Formula	Space group	Case	Theory	Remark	Highest optical phonon frequency at Γ [1/cm]	measured
NaCl-type yttrium arsenide	-	-1.5% uniaxial strain along [001]	PBEsol	without LO-TO splitting	210	-
orthorhombic tungsten molybdenum silicide (W2MoSi6)	C222, #21	-	MACE-MPA-0 (machine-learned potential)	without LO-TO splitting	430	-
GeSi3O8	C2	at 16 GPa	SevenNet-l3i5 (machine-learned potential)	without LO-TO splitting	1099	-
rhombohedral MoSTe	R3m, #160	+3% biaxial strain in the (0001) plane	PBE+D3(BJ)	without LO-TO splitting	396	-
monoclinic SnSiO4	Cc, #9	-	rigid-ion Morse (force field)	doubtful: it relaxed to a cell whose proportions differ from the given one's by over 8%; without LO-TO splitting	997	-
rock-salt lanthanum arsenide	-	-3% biaxial strain in the (001) plane	PBEsol	without LO-TO splitting	164	-
SnSi2Ge3	Imm2	+1% uniaxial strain along [001], other dimensions held	PBEsol	without LO-TO splitting	395	-
Janus SnSSe	P3m1, #156	-	PBE+D3(BJ)	without LO-TO splitting	307	-
rhombohedral gold lead phosphide (Au4PbP10)	R3m, #160	-	PET-MAD-S 1.6 (machine-learned potential)	without LO-TO splitting	460	-
1T-tantalum disulfide	-	-	LDA	without LO-TO splitting	378	TaS2 (2H, P63/mmc): highest zone-centre phonon 400 cm⁻¹ (Raman spectroscopy)
cubic perovskite silver tantalate	-	-3% biaxial strain in the (001) plane	CHGNet 0.3.0 (machine-learned potential)	without LO-TO splitting	635	-
orthorhombic Ag-Cu-Al compound Ag3Cu4Al5	Cmm2, #35	-	SevenNet-0 (machine-learned potential)	without LO-TO splitting	356	-
cubic Pt-Ta-Ru compound PtTaRu2	Fm-3m, #225	-	PET-OMAD-S (machine-learned potential)	without LO-TO splitting	162	-
orthorhombic tantalum tungsten silicide (Ta2WSi3)	Cmcm, #63	-	PET-OMat-S (machine-learned potential)	without LO-TO splitting	436	-
rhombohedral lead mercury selenide (Pb3HgSe4)	R-3m, #166	-	GFN1-xTB (tight binding)	without LO-TO splitting	201	-
trigonal aluminum yttrium oxide (AlYO3)	P3m1, #156	-1% biaxial strain in the (0001) plane	PBEsol	without LO-TO splitting	736	-